Computed values

Calculations on Mg$_{2}$Ge$_{2}$Sb$_{3}$P (C2) with r²SCAN yield a ⟨d⟩ from the Mg site to its 4 NNs of 2.753 Å. When unstrained LaCuO3 (trigonal, R-3c) is measured, a = 5.499, c = 13.217 Å. With r²SCAN, we obtain for LaCuO3 (R-3c) (-3% uniaxial strain along [0001]) a unit cell dimension a of 5.549 Å, a unit-cell edge length c of 12.78 Å, a mass per unit volume of 7.325 g/cm³, a mean nearest-neighbour distance of 2.052 Å, a minimum first-shell distance around La of 2.471 Å and a longest La bond length in the first coordination shell of 2.682 Å. In the lab, UCu2Si2 (I4/mmm) shows an ordered moment of 2 μB (for U, neutron powder diffraction). With r²SCAN, we obtain for UCu2Si2 (I4/mmm) a density of states N(E) averaged over approximately E$_{F}$ ± 0.2 eV of 0.562 states/eV per atom, a spin polarization near E$_{F}$ of 65.68 % and a maximum local spin moment of 2.332 μ_B. With MACE-MPA-0 (machine-learned potential), we obtain for Mg$_{2}$Zn$_{3}$Te$_{2}$O$_{3}$ (P1) a bulk modulus of 67 GPa. Calculations on TiTa2Ge6 (C222) (+0.8% uniaxial strain along [001]) with BEEF-vdW yield a volume per atom of 16.4 Å3/atom. Calculations on Zr$_{3}$PO (R3) (R3 chemical order, 62% hetero-pairs) with r²SCAN yield a volume per atom of 17.5 Å3/atom. With GGA-PBEsol, we obtain for 2H-silver aluminate ([0001]–[11$\bar{2}$0] shear strain: +6.75%) a total energy per atom referenced to zero strain of 3.166 meV atom⁻¹ and a τ of 1.390 GPa. Calculations on FeNi$_{7}$B$_{4}$ (Cmm2) ([001]–[010] shear strain: +3%) with OFR2 yield a density of states N(E) averaged over approximately E$_{F}$ ± 0.4 eV of 0.680 states/eV per atom, a spin polarization near E$_{F}$ of -12.86 % and a maximum local spin moment of 1.942 μ_B. Calculations on BaNbF6 (Fm-3m) with GGA-PBEsol yield a formation enthalpy of -3.34 eV/atom. With GGA-PBEsol, we obtain for Ga$_{7}$N$_{2}$P$_{5}$ (I$\bar{4}$m2) (ε_[001] = +0.75%, uniaxial) an effective mass of electrons of 0.08 m0. Calculations on Ca$_{6}$Zn$_{2}$N (Fm$\bar{3}$m) (in the Ca$_{6}$Mg$_{2}$N lattice) with r²SCAN (remark: doubtful) yield a density of states N(E) averaged over approximately E$_{F}$ ± 0.2 eV of 0.728 states/eV per atom. With MACE-MPA-0 (machine-learned potential), we obtain for β-molybdenum digermanide (I4/mmm) (ε_[110] = -0.8%, uniaxial) a total energy per atom referenced to zero strain of 1.033 meV atom⁻¹ and an applied uniaxial stress (σ > 0 for tension) of -2.671 GPa.